Simulation summary

With PBE, we obtain for TaP (space group P63/mmc) a density of states within about 0.2 eV of the Fermi energy of 0.596 states/eV per atom.

With PBE, we obtain for ordered AlAs0.5Sb0.5 (space group P-4m2) (-2% biaxial strain in the (001) plane) a lowest optical-branch frequency at the BZ center (negative for an imaginary mode) of 80.33 1/cm.

Calculations on c-BP (+2.25% shear strain between [110] and [001]) with HSEsol yield a computed direct gap E_g,dir of 4.028 eV. Experimentally, BP (F-43m) has a smallest direct gap of 4.25 eV (film, photo- and electroreflectance).

With LDA, we obtain for Ba-I (-1.2% uniaxial strain along [111]) a resistivity–mean free path product in the basal plane of 20.15 10⁻¹⁶ Ω m², a c-axis resistivity scaling figure of merit (ρ_0λ) of 20.97 10⁻¹⁶ Ω m², a strain-induced change in total energy of 0.880 meV per atom and a uniaxial normal stress (compression negative) of -0.453 GPa.

With TPSS, we obtain for KLaO2 (space group R-3m) an average volume per atom of 19 Å3/atom. Experimentally, it has a volume of 18.49 Å³/atom (diffraction).

With PBE, we obtain for AlB2-type YB2 (space group P6/mmm) (at 4 GPa) an average volume per atom of 12 Å3/atom. In experiments on YB2 (P6/mmm) at ambient pressure, the volume is 11.98 Å³/atom (diffraction).

Calculations on ordered Mo0.75W0.25 (space group Fm-3m) with EAM (force field) yield an average volume per atom of 16 Å3/atom.

With PBEsol, we obtain for AlB2N2P (space group I-4m2) (-3.6% uniaxial strain along [100], other dimensions held) a conduction-band effective mass of 0.31 m₀.

Calculations on SrHgO2 (space group R-3m) with PBEsol yield a shear modulus (VRH average) of 14.34 GPa, an E_Hill of 39.95 GPa, a single-crystal elastic constant C11 of 77.10 GPa, a single-crystal elastic constant C12 of 34.18 GPa and a single-crystal elastic constant C13 of 50.84 GPa.

With LDA, we obtain for ordered Cd0.5Zn0.5Te (space group P-4m2) a computed bandgap of 0.9 eV.

Calculations on ordered Hg0.5Zn0.5Se (space group R3m) with LDA yield an average volume per atom of 25 Å3/atom.

With PET-OMat-S (machine-learned potential), we obtain for 2H-SiC (space group P63mc) (-0.8% biaxial strain in the (0001) plane) an average volume per atom of 10 Å3/atom. Experiment gives unstrained SiC (P63mc) a volume of 10.34 Å³/atom (diffraction).

With PBE, we obtain for Ca2ZnN2 (space group I4/mmm) (at 16 GPa) a lowest optical-branch frequency at the BZ center (negative for an imaginary mode) of 155.2 1/cm.

Calculations on IrCuAl (space group F-43m) with PBEsol yield an average volume per atom of 15 Å3/atom.

With PET-MAD-S 1.6 (machine-learned potential), we obtain for RuAu (space group P-6m2) a K_0 of 209 GPa.

With PET-MAD-S 1.6 (machine-learned potential), we obtain for hexagonal close-packed Ti (+1.6% biaxial strain in the (0001) plane, other dimensions held) a lowest optical-branch frequency at the BZ center (negative for an imaginary mode) of 118.3 1/cm.

With r²SCAN, we obtain for TiW3 (space group P4/mmm) an average volume per atom of 16 Å3/atom.

Calculations on ordered AlP0.5Sb0.5 (space group P-4m2) with WC yield a directional harmonic mean hole mass ⟨1/m_h*⟩⁻¹ of 0.236 m₀.

With r²SCAN, we obtain for TaSiC2 (space group P-4m2) a single-crystal elastic constant C13 of 144.6 GPa, a single-crystal elastic constant C33 of 343.1 GPa, a single-crystal elastic constant C44 of 77.37 GPa, a VRH Poisson's ratio of 0.347, a speed of sound (longitudinal, polycrystalline) of 6.162 km/s and a polycrystalline shear wave velocity of 2.979 km/s.

Calculations on HfPtSi (space group F-43m) (+2.4% biaxial strain in the (001) plane, other dimensions held) with GLLB-SC yield a directional harmonic mean hole mass ⟨1/m_h*⟩⁻¹ of 0.385 m₀.

With MACE-MPA-0 (machine-learned potential), we obtain for Ta2WRu (space group P4/mmm) a formation energy from the elements of -0.3 eV/atom.

Calculations on Au5Ag (space group R32) with r²SCAN yield a computed bandgap of 0.0 eV.

With PET-OMAD-S (machine-learned potential), we obtain for ScPb3S4 (space group Pm-3m) a K_0 of 63 GPa.

With PBEsol, we obtain for rock-salt BaSe (space group Fm-3m) (+1% biaxial strain in the (001) plane) an average volume per atom of 36 Å3/atom. Experimentally, unstrained BaSe (Fm-3m) has a volume of 35.94 Å³/atom (diffraction).

With r²SCAN, we obtain for D03 Cu3Sb a mass per unit volume of 8.819 g cm⁻³, a mean nearest-neighbour distance of 2.673 Å, an a of 6.173 Å and a mean bond length between the Cu site and its 8 nearest neighbours of 2.673 Å. Measurements on it find a = 6.01 Å (D0_3 (BiF3 type)).

With LDA, we obtain for fluorite-type BaCl2 a VRH Poisson's ratio of 0.337, a speed of sound (longitudinal, polycrystalline) of 3.896 km/s, a polycrystalline shear wave velocity of 1.934 km/s and a Debye temperature (elastic) of 207.7 K.

Calculations on Hf3ScB8 (space group P6/mmm) with PBEsol yield a polycrystalline shear wave velocity of 5.174 km/s and a Debye temperature (elastic) of 790.1 K.

Calculations on Li (space group Im-3m) (-4.5% biaxial strain in the (001) plane) with WC yield a density of states within about 0.2 eV of the Fermi energy of 0.486 states/eV per atom, an average v_F of 8.210 10⁵ m/s, a Drude ħω_p (rms average over x, y and z) of 6.722 eV, an in-plane Drude plasma frequency of 6.738 eV, an unscreened plasma frequency along c of 6.691 eV and an orientationally averaged ρλ figure of merit of 9.377 10⁻¹⁶ Ω m². In the lab, unstrained Li (Im-3m) shows a plasma energy of 6.4 eV (Drude fit to optical data).

With PBEsol, we obtain for Rh3Sn2S2 (space group R-3m) (on the lattice of Ni3Sn2S2) a phonon-limited in-plane resistivity ρ_ab at room temperature of 115.7 uOhm cm, a phonon-limited electrical resistivity ρ_c at room temperature of 60.90 uOhm cm, an EPC constant λ of 0.495 and a conduction-electron mean free path at room temperature of 2.806 nm.

With PET-OMAD-S (machine-learned potential), we obtain for RuCuNb2 (space group P4/mmm) a single-crystal elastic constant C44 of 74.53 GPa, a VRH Poisson's ratio of 0.388, a speed of sound (longitudinal, polycrystalline) of 5.021 km/s, a polycrystalline shear wave velocity of 2.148 km/s and a Debye temperature (elastic) of 292.2 K.

Calculations on ScAlGaN3 (space group P3m1) with PET-MAD-S 1.6 (machine-learned potential) yield an average volume per atom of 10 Å3/atom.

With r²SCAN, we obtain for MgCd3Te4 (space group P-43m) a conduction-band effective mass of 0.12 m₀.